First-principles data

Measurements on undoped ScVO4 (I41/amd) find an optical gap of 3.49 eV (77 K, lowest band of the luminescence excitation spectrum). Calculations on a Se(O) center in zircon-type ScVO4 (1 in 24) with r2SCAN yield a computed widest gap near the Fermi level of 1.992 eV and a computed gap between filled and empty levels of 1.992 eV.

Measurements on undoped O6 Sr2 Te1 Zn1 (C2/m) find a band gap of 4.14 eV (powder, 298 K, diffuse reflectance). Calculations on a F(O) center (5-fold site) in O6 Sr2 Te1 Zn1 in C2/m (1 in 24) with HSE06 yield a computed widest gap near the Fermi level of 2.563 eV and a computed gap between filled and empty levels of 0.000 eV.

Calculations on a Ge(Sb) center (next to 2 Al and 2 In) in Al3 As1 In1 Sb3 in Pm (1 in 12) with r²SCAN+rVV10 yield a computed widest gap near the Fermi level of 0.488 eV and a computed gap between filled and empty levels of 0.000 eV.

With LAK, we obtain for the cesium magnesium silver selenide CsMgAgSe2 in C2/m a computed widest gap near the Fermi level of 2.814 eV and a computed gap between filled and empty levels of 2.814 eV.

In the lab, undoped LaGaO3 (orthorhombic perovskite, Pnma) shows a band gap of 4.4 eV. With DD-r²SCANH, we obtain for In substituting for Ga in orthorhombic LaGaO3 in Pnma (1 in 8) a computed widest gap near the Fermi level of 6.203 eV and a computed gap between filled and empty levels of 6.203 eV.

Calculations on a two-dimensional (2D) nanosheet of bismuth telluride Bi2Te3 with PBEsol yield a computed widest gap near the Fermi level of 1.042 eV and a computed gap between filled and empty levels of 1.042 eV.

Calculations on a Cl(Br) center (11-fold site) in Br1 Hg2 N1 in P63/mmc (1 in 8) with HISS yield a computed widest gap near the Fermi level of 2.898 eV and a computed gap between filled and empty levels of 2.898 eV.

Measurements on CuBS2 (I-42d) find an optical gap of 3.61 eV (at an unstated temperature, by diffuse reflectance, on a powder). Calculations on CuBS2 in I-42d with DD-PBE0 yield a computed widest gap near the Fermi level of 2.624 eV and a computed gap between filled and empty levels of 2.624 eV.

Calculations on the Hf-Cr-Ru-Al compound HfCrRuAl in F-43m with HSE06 yield a computed widest gap near the Fermi level of 0.626 eV, a computed gap between filled and empty levels of 0.626 eV and a largest spin moment on one atom of 3.463 μB.

Calculations on F6 Ge1 K2 Mn1 in R-3 with r²SCAN+rVV10 yield a computed widest gap near the Fermi level of 2.682 eV and a computed gap between filled and empty levels of 2.682 eV.

With PBEsol, we obtain for the gallium aluminum phosphide GaAl5P6 in P-4m2 a computed widest gap near the Fermi level of 1.439 eV and a computed gap between filled and empty levels of 1.439 eV.

With PBE0, we obtain for a neutral Se-on-Cu antisite in NaCuMnSe2 in Cm (30-atom cell) a computed widest gap near the Fermi level of 1.034 eV, a computed gap between filled and empty levels of 1.034 eV, a net spin moment of the cell of 1 μB and a largest spin moment on one atom of 4.337 μB.

Calculations on a Ti(Ca) center in orthorhombic perovskite CaZrO3 (1 in 8) with r²SCAN0 yield a computed widest gap near the Fermi level of 3.348 eV, a computed gap between filled and empty levels of 3.108 eV, a net spin moment of the cell of 2 μB and a largest spin moment on one atom of 1.491 μB.

With HISS, we obtain for a neutral V(In) center (site 2 of 2) in Ge1 In2 Mn1 O6 in R3 (40-atom cell) a computed widest gap near the Fermi level of 3.199 eV, a computed gap between filled and empty levels of 3.199 eV, a net spin moment of the cell of 17 μB and a largest spin moment on one atom of 4.402 μB.

Calculations on a Na(Ba) center in barium osmium indium oxide Ba2OsInO6 in Fm-3m (1 in 6) with GAM (remark: not the ground state) yield a computed widest gap near the Fermi level of 0.435 eV and a computed gap between filled and empty levels of 0.000 eV.

Calculations on Ba substituting for Ca in CaWO4 in I41/a (25% Ba) with HSE06 yield a computed widest gap near the Fermi level of 5.949 eV and a computed gap between filled and empty levels of 5.949 eV.

With DD-RSH-CAM, we obtain for a neutral V(Na) center (site 1 of 4) in sodium iron oxide Na4FeO3 in Cc (32-atom cell) (remark: doubtful: the run may have ended in a false, metastable or unconverged electronic or spin state) a computed widest gap near the Fermi level of 0.812 eV, a computed gap between filled and empty levels of 0.812 eV and a net spin moment of the cell of 15 μB.

Calculations on a Te(As) center (site 2 of 3) in indium gallium arsenide In3Ga2As5 in C2 (1 in 15) with HSE06 yield a computed widest gap near the Fermi level of 0.503 eV and a computed gap between filled and empty levels of 0.000 eV.

Calculations on a Pb(Al) center (site 2 of 3) in Al3 As1 Ga2 Sb4 in P1 (1 in 12) with HSE06 yield a computed widest gap near the Fermi level of 0.801 eV and a computed gap between filled and empty levels of 0.000 eV.

With HISS, we obtain for a neutral V(F) center in a sheet of F2 O6 P2 Zr1 (33-atom cell) a computed widest gap near the Fermi level of 4.206 eV, a computed gap between filled and empty levels of 4.206 eV, a net spin moment of the cell of 1 μB and a largest spin moment on one atom of 0.156 μB.

With PBEsol, we obtain for a Hg(Ag) center in silver manganese bromide AgMnBr3 in C2/m (16.7% Hg) a computed widest gap near the Fermi level of 0.536 eV and a computed gap between filled and empty levels of 0.215 eV.

With HSE06, we obtain for Br1 Fe1 O1 in P2/c a computed widest gap near the Fermi level of 2.706 eV, a computed gap between filled and empty levels of 2.706 eV and a largest spin moment on one atom of 4.012 μB.

Calculations on As1 Ba1 H1 Mg1 in P3m1 with HSE06 yield a computed widest gap near the Fermi level of 2.470 eV and a computed gap between filled and empty levels of 2.470 eV.

With HSE06, we obtain for Ge2Bi2Te5 in P1 a computed widest gap near the Fermi level of 0.493 eV and a computed gap between filled and empty levels of 0.493 eV.

Calculations on a W(Mg) center (6-fold site) in magnesium niobium oxide Mg3Nb6O11 in P-3m1 (1 in 6) with DD-RSH-CAM yield a computed widest gap near the Fermi level of 0.374 eV, a computed gap between filled and empty levels of 0.374 eV, a net spin moment of the cell of 2 μB and a largest spin moment on one atom of 1.699 μB.

With rev-vdW-DF2, we obtain for a neutral S(Se) center (next to 3 Mo) in Mo3 S4 Se4 W1 in P-6m2 (36-atom cell) a computed widest gap near the Fermi level of 0.657 eV and a computed gap between filled and empty levels of 0.657 eV.

When HfTe5 (Cmcm) is measured, the band gap is 0.02 eV (single crystal, Arrhenius fit of resistance). Calculations on the hafnium telluride HfTe5 in Cmcm with CAM-B3LYP (remark: doubtful) yield a computed widest gap near the Fermi level of 2.140 eV and a computed gap between filled and empty levels of 2.140 eV.

Calculations on a neutral Sc(Cu) center (site 2 of 2) in scandium copper indium oxide ScCu4In3O8 in P2/m (32-atom cell) with revPBE0 yield a computed widest gap near the Fermi level of 1.815 eV and a computed gap between filled and empty levels of 0.998 eV.

Calculations on a neutral V(Si) center in C4 Ge1 Si4 Sn1 in I-4 (40-atom cell) with HSE06 yield a computed widest gap near the Fermi level of 1.175 eV and a computed gap between filled and empty levels of 1.175 eV.

With HSE06, we obtain for an I(Te) center (4-fold site) in cesium aluminum telluride CsAlTe2 in C2 (1 in 16) (remark: doubtful) a computed widest gap near the Fermi level of 1.354 eV.

Calculations on a neutral Ga(As) center (next to 3 Ga and 1 In) in As1 Ga2 In2 P3 in Pm (32-atom cell) with HSE06 yield a computed widest gap near the Fermi level of 0.527 eV and a computed gap between filled and empty levels of 0.000 eV.

Calculations on a neutral Cl vacancy (4-fold site) in a sheet of LiZnCl3 (40-atom cell) with HSE06 yield a computed widest gap near the Fermi level of 3.231 eV, a computed gap between filled and empty levels of 1.850 eV, a net spin moment of the cell of 1 μB and a largest spin moment on one atom of 0.225 μB.